Simulation summary

- monoclinic Ca$_2$Al$_3$Si$_4$ (space group P2$_1$, #4): SCAN+rVV10 density of states within about 0.4 eV of the Fermi energy 0.334 states/eV per atom
- monoclinic Zr$_5$Ru (space group C2/m, #12), Hf replacing Zr (Hf$_\text{Zr}$) (13-fold site), 1 in 30: rMGGAC density of states within about 0.4 eV of the Fermi energy 1.032 states/eV per atom
- rhombohedral SnSi$_3$CGe$_3$ (space group R3m, #160): hybrid DFT (HSE06) density of states within about 0.4 eV of the Fermi energy 0.021 states/eV per atom
- Co3PdN (space group Pm-3m): DFT (r2SCAN) density of states within about 0.4 eV of the Fermi energy 0.626 states/eV per atom, spin polarisation of the electronic states near the Fermi level -75.56 %, largest on-site spin moment 1.793 μB [experiment: Co3PdN (Pm-3m): ordered moment 1.2 μB (film, for Co, magnetometry)]
- tetragonal La$_3$Y$_{12}$Sc (space group P4/mmm, #123), Ba replacing La (Ba$_\text{La}$) (site 2 of 2), 1 in 6: DFT-PBEsol density of states within about 0.4 eV of the Fermi energy 1.575 states/eV per atom
- D03 triiron aluminide: rVV10 density of states within about 0.4 eV of the Fermi energy 1.068 states/eV per atom, spin polarisation of the electronic states near the Fermi level -23.24 %, largest on-site spin moment 2.361 μB [experiment: ordered moment 2.14 μB (D03, for Fe, the other Fe site, not Fe1)]
- LaPtAs (space group P63/mmc), P substituting for As, 1 in 12: DFT-PBEsol density of states within about 0.4 eV of the Fermi energy 0.354 states/eV per atom
- AgInSeTe (space group R3m): HISS density of states within about 0.4 eV of the Fermi energy 0.146 states/eV per atom